DFT results

According to DFT (PBE), RuBC [P63mc] has a mass density of 7.920 g/cm³, a mean nearest-neighbor separation of 1.798 Å, a lattice parameter a of 2.755 Å and an average distance from the Ru site to its 14 nearest neighbors of 2.516 Å.
At the DFT (PBEsol) level, PdAu2In3 [P3m1] shows a mass density of 11.15 g/cm³, a mean nearest-neighbor separation of 2.741 Å, a lattice parameter a of 3.525 Å, a lattice parameter c of 11.69 Å and an average distance from the Pd site to its 6 nearest neighbors of 2.688 Å.
According to DFT (r2SCAN), Ca6BiPbN2 [Fm-3m] has a mass density of 4.856 g/cm³, a mean nearest-neighbor separation of 2.648 Å, a lattice parameter a of 9.783 Å and an average distance from the Pb site to its 12 nearest neighbors of 3.459 Å.
According to DFT (r2SCAN), Cd3Se2Te [P-3m1] has a mass density of 6.977 g/cm³, a mean nearest-neighbor separation of 2.887 Å, a lattice parameter a of 4.103 Å, a lattice parameter c of 10.16 Å and an average distance from the Cd site to its 6 nearest neighbors of 2.914 Å.
According to DFT (PBEsol), AgNaO [P4/nmm] has a mass density of 5.586 g/cm³, a mean nearest-neighbor separation of 2.359 Å, a lattice parameter a of 3.733 Å, a lattice parameter c of 6.265 Å and an average distance from the Ag site to its 4 nearest neighbors of 2.500 Å.
According to DFT (PBE), LiLaSn2O6 [P4/mmm] has a mass density of 5.878 g/cm³, a mean nearest-neighbor separation of 2.192 Å, a lattice parameter a of 4.050 Å, a lattice parameter c of 8.254 Å and an average distance from the Li site to its 12 nearest neighbors of 3.007 Å.
At the PBE+D3(BJ) level, ZrCl4 [P2/c] shows a mass density of 2.809 g/cm³, a mean nearest-neighbor separation of 2.395 Å, a lattice parameter a of 6.324 Å, a b-axis length of 7.407 Å, a lattice parameter c of 6.208 Å and a β angle of the conventional unit cell of 108.6 degrees. Experimentally, it has a density of 2.8 g/cm³ (monoclinic) and a = 6.361, b = 7.407, c = 6.256 Å (X-ray diffraction, on the paper's own axes).
At the DFT (r2SCAN) level, Zn2SeTe [Pmmm] shows a mass density of 6.587 g/cm³, a mean nearest-neighbor separation of 2.766 Å, a lattice parameter a of 3.905 Å, a b-axis length of 3.919 Å, a lattice parameter c of 5.558 Å and an average distance from the Zn site to its 6 nearest neighbors of 2.770 Å.
At the rev-vdW-DF2 level, SbBN2 [P-6m2] shows a mass density of 4.255 g/cm³, a mean nearest-neighbor separation of 1.925 Å, a lattice parameter a of 3.334 Å, a lattice parameter c of 6.510 Å and an average distance from the Sb site to its 3 nearest neighbors of 1.925 Å.
According to PBE+D3(BJ), Al4NPAs2 [Pmm2] has a mass density of 3.153 g/cm³, a mean nearest-neighbor separation of 2.123 Å, a lattice parameter a of 3.717 Å, a b-axis length of 6.212 Å, a lattice parameter c of 6.904 Å and a d_avg (Al site to first-shell neighbours) of 2.136 Å.
At the PBE+D3(BJ) level, TaSSe [P2/m] shows a mass density of 7.951 g/cm³ and a mean nearest-neighbor separation of 2.508 Å.
At the DFT (PBEsol) level, La3LuO6 [P3m1] shows a mass density of 7.558 g/cm³, a mean nearest-neighbor separation of 2.338 Å, a lattice parameter a of 3.830 Å, a lattice parameter c of 11.89 Å and an average distance from the Lu site to its 4 nearest neighbors of 2.225 Å.